Computed values

Within r²SCAN, tetragonal Sc₅Pt₄Ga (P4/mmm) is found to have a ΔE_f of -1.19 eV per atom.
monoclinic Mg₂Zn₂CdSe₄Te (Cm) (Cm configuration, 50% heteroatomic pairs) was studied in PET-OMAD-S (machine-learned potential), where its configurational energy relative to the ordered Cm structure containing 47% unlike pairs equals -1.265 meV atom⁻¹.
Within SevenNet-0 (machine-learned potential), PbIn2SnO6 (R-3) is found to have a ΔE_f of -1.50 eV per atom.
Measurements on unstrained InSe (P63/mmc) find a highest zone-centre phonon of 227 cm⁻¹ (micro-Raman at room temperature). β-indium(II) selenide (P6₃/mmc) (under biaxial strain of -2% in the (0001) plane) was studied in SevenNet-l3i5+D3(BJ) (machine-learned potential) (remark: without LO-TO splitting), where its highest optical phonon frequency at Γ equals 217 1/cm.
Within r²SCAN, tetragonal CaMgGa₂Al (I4̄m2) is found to have a lattice parameter a of 4.275 Å, a c-axis lattice parameter of 11.39 Å, a mass density of 3.682 g/cm^3 and a mean nearest-neighbor separation of 2.712 Å.
cubic RuNiPtGa (F4̄3m) (lattice fixed to that of RuNiPtAl) was studied in WC, where its net spin moment equals 0.00 μB/atom.
In experiments on S (α, Fddd) at ambient pressure, the density is 2.06 g/cm³. triclinic S (elemental sulfur) (P1̄) (under 1 GPa pressure) was studied in rev-vdW-DF2, where its lattice parameter a equals 5.236 Å, its cell length b equals 9.510 Å, its c-axis lattice parameter equals 14.09 Å, its mass density equals 2.212 g/cm^3 and its mean nearest-neighbor separation equals 2.067 Å.
Within OFR2, tetragonal Hf₄Pt₄TlInSb₂ (I4̄) is found to have a volume per atom of 21.0 A^3/atom.
Within HSE12s, tetragonal Ti₄O₅ (I4/m) is found to have a volume per atom of 9.8 A^3/atom.
monoclinic RuCo₂Ni (Cm) (under 16 GPa pressure) was studied in r²SCAN, where its net spin moment equals 1.13 μB/atom.
Within HSE, triclinic Sn₂ZrGe₃Se₁₂ (P1) is found to have a theoretical minimum direct energy gap of 2.104 eV.
RbNbP2O8 (C2/m) was studied in HSE, where its theoretical VBM–CBM gap equals 4.31 eV.
rhombohedral PtNi (R3̄m) (in the ferromagnetic phase) was studied in GGA-PBEsol, where its lattice parameter a equals 2.676 Å, its c-axis lattice parameter equals 12.57 Å, its mass density equals 16.21 g/cm^3 and its mean nearest-neighbor separation equals 2.603 Å.
Mg3PbH2 (Cmcm) was studied in GGA-PBEsol, where its ΔE_f equals -0.14 eV per atom.
Measurements on In2O3 (R-3c) find a volume of 12.61 Å³/atom (diffraction). monoclinic In₂O₃ (diindium trioxide) (C2/m) was studied in GGA-PBEsol, where its volume per atom equals 12.3 A^3/atom.
Within BLYP+D3(BJ), hexagonal Ga₂TeSe (P6̄m2) (remark: doubtful: it relaxed to a cell whose proportions differ from the given one's by over 8%) is found to have a bulk modulus B_0 of 39 GPa.
Within HSE, Pd2PtCd2O8 (C2/m) (on the lattice of Pd2PtZn2O8) is found to have a theoretical minimum direct energy gap of 2.905 eV and a median energy of optical transitions of 6.223 eV.
A two-dimensional structure of SnO₂ (tin(IV) oxide) was studied in GGA-PBEsol, where its EA equals 5.70 eV.
Experimentally, In2Se3 (R-3m) at ambient pressure has a volume of 27.85 Å³/atom (diffraction). Within DFT-LDA, rhombohedral In₂Se₃ (indium sesquiselenide) (R3̄m) (under 2 GPa pressure) is found to have a volume per atom of 23.2 A^3/atom.
Within PET-OMAD-S (machine-learned potential), tetragonal Cs₂TlGaCl₆ (P4/mmm) is found to have a frequency of the lowest Γ-point optical mode (negative values denote imaginary frequencies) of -120.9 1/cm.
Experiment gives C6H4ClNO2 (P1) at ambient pressure a volume of 11.08 Å³/atom (90 K, diffraction). C6H4ClNO2 (P1) (at 6 GPa) was studied in rVV10, where its volume per atom equals 8.8 A^3/atom.
Within r²SCAN, Ni3PdPt4Pb4 (I4mm) (-3% biaxial strain in the (100) plane) is found to have an average DOS within approximately ±0.4 eV of the Fermi level of 0.678 states/eV per atom, a strain energy per atom of 12.79 meV atom⁻¹ and a half-trace of the in-plane stress tensor (compression negative) of -4.410 GPa.
Within GGA-PBEsol, orthorhombic V₂WO₈ (Cmm2) (under biaxial strain of -0.5% in the (001) plane) is found to have a volume per atom of 12.7 A^3/atom.
rhombohedral Co₂PtNi₃ (R3̄m) was studied in EAM (force field), where its polycrystalline shear modulus in the Voigt-Reuss-Hill approximation equals 68.91 GPa, its VRH Young's modulus equals 185.4 GPa, its elastic modulus C11 equals 295.0 GPa, its elastic modulus C12 equals 168.6 GPa, its elastic modulus C13 equals 132.3 GPa and its elastic modulus C33 equals 345.0 GPa.